Calculated properties

In₂WN₄ (#148)
functional: r2SCAN
volume per atom: 17 Å3/atom

tungsten(IV) telluride (WTe₂) (#62)
functional: r2SCAN+D4
volume per atom: 27 Å3/atom

Sr₂NiO₃ (#131)
functional: r2SCAN
volume per atom: 14 Å3/atom

RhAs (Pnma)
functional: LDA
volume per atom: 15 Å3/atom
measured: volume = 15.09 Å³/atom (diffraction)

tungsten(V) oxide (W₂O₅) (#10)
functional: r2SCAN+U
volume per atom: 13 Å3/atom

Fe16Ag2Ga5Te4 (P4/mmm)
functional: r2SCAN
volume per atom: 16 Å3/atom

YBiIn₂S₆ (#31)
functional: r2SCAN+rVV10
volume per atom: 23 Å3/atom

Mg₇Cd₈SnSi₁₆P₃₂ (#3)
functional: HSEsol
volume per atom: 21 Å3/atom

Cr₂O₂(TeO₃) (#2)
functional: r2SCAN
volume per atom: 12 Å3/atom

Li3Pd4Sc3Te14 (P3m1)
functional: r2SCAN+rVV10
volume per atom: 25 Å3/atom

Pt₇Sb (#225)
functional: r2SCAN+rVV10
volume per atom: 16 Å3/atom

La₃₂RuBi₁₅Sb₁₅Te (#221)
functional: r2SCAN+rVV10
volume per atom: 35 Å3/atom